crystal  symmetry  case  functional  result  experiment
Cd4Mn2Sc5  Pbam  -  GGA-PBE  a 7.695 Å; b 17.91 Å; unit cell dimension c 3.296 Å  -
Hf2NbVN4  C2/m  -  GGA-PBEsol  a 10.16 Å; b 3.117 Å; unit cell dimension c 5.394 Å; volumetric mass density 11.00 g/cc; mean NN distance 2.163 Å; β (conventional cell) 100.2 deg  -
orthorhombic perovskite InLaO3  -  ε_[010] = +1.5%, uniaxial  GGA-PBE  a 5.982 Å; b 8.471 Å; unit cell dimension c 5.745 Å; volumetric mass density 6.883 g/cc; mean NN distance 2.234 Å; shortest O–neighbor distance in the first coordination shell 2.182 Å  InLaO3 (Pnma): a = 5.938, b = 8.214, c = 5.723 Å (295 K, X-ray diffraction, on the paper's own axes)
tetragonal TiSrO3  I4/mcm  ε_[001] = +3%, uniaxial  GGA-PBEsol  a 5.450 Å; unit cell dimension c 8.050 Å; volumetric mass density 5.097 g/cc; mean NN distance 2.093 Å; shortest O–neighbor distance in the first coordination shell 1.942 Å; first-shell O bond distance (max.) 2.013 Å  unstrained TiSrO3 (I4/mcm): a = 5.507, c = 7.796 Å (50 K); unstrained TiSrO3 (tausonite, cubic perovskite, Pm-3m): density = 5.12 g/cm³
AlAgTe2  Pm  -  GGA-PBEsol  a 7.412 Å; b 7.802 Å; unit cell dimension c 7.464 Å; volumetric mass density 6.012 g/cc; mean NN distance 2.704 Å; β (conventional cell) 93.23 deg  -
NiAs-type PtSn  P63/mmc  -0.5% uniaxial strain along [0001]  r²SCAN  a 4.147 Å; unit cell dimension c 5.454 Å; volumetric mass density 12.83 g/cc; mean NN distance 2.741 Å; shortest Sn–neighbor distance in the first coordination shell 2.755 Å; first-shell Sn bond distance (max.) 2.755 Å  unstrained PtSn (NiAs type, P63/mmc): a = 4.103, c = 5.428 Å; unstrained PtSn (niggliite, nickeline group, P63/mmc): density = 13.18 g/cm³
CoNiAu2Sn4  C2/m  -4.5% biaxial strain in the (001) plane  r²SCAN  a 12.17 Å; b 3.935 Å; unit cell dimension c 7.424 Å; volumetric mass density 10.89 g/cc; mean NN distance 2.551 Å; shortest Co–neighbor distance in the first coordination shell 2.541 Å  -
CoLa2O4  I4/mmm  biaxially strained by -2.4% in the (001) plane  GGA-PBEsol  a 3.675 Å; unit cell dimension c 12.94 Å; volumetric mass density 7.614 g/cc; mean NN distance 2.128 Å; shortest O–neighbor distance in the first coordination shell 1.838 Å; first-shell O bond distance (max.) 2.390 Å  -